Computed values

Task: estimate the r²SCAN result for BaMgF$_{4}$ (Cmc2$_{1}$).
Answer: cell volume per atom 14.5 Å³ per atom
As measured, it has a volume of 14.50 Å³/atom (200 K, diffraction).